Computed values

| formula | space group | case | theory | calculated band gap E_g [eV] | lab value |
|---|---|---|---|---|---|
| Hf3ZrSe8 | P2/m | sheet, 1 layer | HSE06@PBE | 1.23 | - |
| (0001) hexagonal Co3Ga surface | P63/mmc | 4.0 Å slab | PBEsol | 0.00 | - |
| CsCl-type CuZr | - | - | PBE | 0.00 | - |
| orthorhombic GaAl5Sb5As | Pmm2 | - | r2SCAN | 1.03 | - |
| (110) tetragonal IrPtCoAl3 surface | P4mm | 8.1 Å slab | PBE | 0.00 | - |
| monoclinic ThTe2I2 | C2/m | 2D form, layer number N = 1 | PBEsol | 1.45 | - |
| rhombohedral Zn2SeTe | R3m | - | PBEsol | 0.49 | ZnSe0.5Te0.5 (alloy, F-43m): band gap = 2.3 eV |
| (11-20) CuPt-ordered In2SbAs surface | - | 8.9 Å slab | LDA | 0.66 | InAs0.50Sb0.50 (alloy, zinc blende, F-43m): band gap = 0.11 eV (film, 5 K, magneto-infrared transmission) |
| hexagonal Fe6SnBi | P-6m2 | - | PBE | 0.00 | - |
| (001) cubic NbSeBr surface | F-43m | 15.5 Å slab | PBE | 0.00 | - |
| rhombohedral Hf3SSe5 | R3 | 2D form, layer number N = 1 | LDA | 0.62 | - |
| InAlN2 | Pmc21 | (010) surface, 17.4 Å film | PBE | 0.88 | Al0.5In0.5N (alloy, wurtzite, P63mc): optical gap = 2.56 eV (film, sputtered on sapphire, degenerate n-type 10^20-10^21 cm-3, Burstein-Moss shifted) |
| hexagonal NbMoTe4 | P-6m2 | - | HSE06 | 0.00 | - |
| (010) monoclinic Si4CGe3 surface | Cm | 7.3 Å slab | PBEsol | 0.00 | - |
| B3BiAsSb | P3m1 | (11-20) surface, 7.3 Å film | HSE06 | 0.88 | - |
| (010) monoclinic InGa2Al2As5 surface | Cm | 8.2 Å slab | HSE06@PBE | 1.78 | - |
| AgHF2 | R-3m | (11-20) surface, 3.7 Å film | HSE06@PBE | 4.51 | - |
| Ti4C2TeSe3 | Amm2 | - | r²SCAN+rVV10 | 0.00 | - |
| (11-20) trigonal InGaN2 surface | P3m1 | 5.0 Å slab | PBEsol | 0.63 | In0.5Ga0.5N (alloy, wurtzite, P63mc): band gap = 1.75 eV (film, 295 K, optical absorption) |
| (0001) corundum-type In2O3 surface | - | 9.8 Å slab | r2SCAN | 1.79 | bulk In2O3 (corundum (α), R-3c): optical gap = 3.7 eV |
| (100) tetragonal GeSiO4 surface | P-421m | 4.4 Å slab | HSE06@PBE | 5.76 | - |
| BaSi | Cmcm | - | r²SCAN+SOC | 0.00 | - |
| β-Si3N4 | P63/m | (0001) surface, 7.3 Å film | PBEsol | 1.87 | bulk Si3N4 (amorphous): band gap = 5.0 eV (stoichiometric) |
| (100) tetragonal TiAl surface | P4/nmm | 9.8 Å slab | vdW-DF-cx | 0.00 | bulk TiAl (phase not stated): band gap = 0 eV (metallic, no gap) |
| SnBeS2 | Cm | sheet, 4 layers | r²SCAN+D3(BJ) | 1.53 | - |
| In3GaSe4 | Pm | - | PBE0@PBE | 1.61 | - |
| VTaC2 | P4/mmm | (110) surface, 10.8 Å film | PBE | 0.00 | - |
| rhombohedral CdHgZn3S5 | R3m | - | PBEsol | 0.76 | - |
| (001) beta-Ga2O3 surface | C2/m | 11.3 Å slab | HSE06@PBE | 2.85 | bulk Ga2O3 (β, C2/m): optical gap = 4.7 eV (single crystal, (001) face, UV transmission) |
| hexagonal HfS2 | P63mc | 2D form, layer number N = 1 | HSE06 | 2.03 | bulk HfS2 (1T octahedral layered, P-3m1): band gap = 1.96 eV |
| (11-20) trigonal ScAlN2 surface | P3m1 | 5.0 Å slab | HSE06 | 2.76 | - |
| orthorhombic HfGeTe4 | Cmc21 | - | r²SCANh | 0.71 | band gap = 0.6 eV (UV-vis-NIR absorption) |